Experiment gives unstrained Cs2IrF6 (P-3m1) a volume of 18.78 Å³/atom (296 K, diffraction). CHGNet 0.3.0 (machine-learned potential) predicts that Cs2IrF6 [Fm-3m] (+3% biaxial strain in the (111) plane) has a mean atomic volume of 22.3 Å³/atom. GW (G₀W₀@HSE06) gives orthorhombic Ga4AlN2As3 [#44] a calculated lowest direct band-gap energy E_dir of 1.423 eV. TASK gives VW3Se8 [Pmm2] a mean density of states in a window of roughly ±0.4 eV centred on E_F of 0.253 states/eV per atom. PBEsol predicts that hexagonal TaSn [#194] has a mean atomic volume of 26.7 Å³/atom. r2SCAN gives monoclinic TiV3Co4Si4 [#6] an average distance from the Ti site to its 11 nearest neighbors of 2.659 Å. PBEsol gives tetragonal Pb2SnTiO6 [#123] a heat of formation of -1.92 eV/atom. rev-vdW-DF2 predicts that an atomically thin sheet of SnS2 has an electron effective mass of 0.38 m0. PBEsol predicts that orthorhombic Sc4Ru3Pd [#65] has a heat of formation of -0.67 eV/atom. r2SCAN gives hexagonal LaAu3Al2 [#191] a mean density of states in a window of roughly ±0.2 eV centred on E_F of 0.474 states/eV per atom. PBEsol+DMFT predicts that tetragonal Nb2MnIn [#123] ((001) plane strained biaxially by -0.5%) has a largest long-lived d-shell local moment in the paramagnetic state of 0.285 Bohr magnetons, a maximum instantaneous local moment of a d shell of 1.888 Bohr magnetons and a ratio of the quasiparticle effective mass to the band mass of 1.241. r2SCAN gives hexagonal ScBr3 [#176] a bulk modulus B of 9 GPa. PBEsol predicts that monoclinic Ca3TaO6 [#12] has a calculated band gap of 0.00 eV.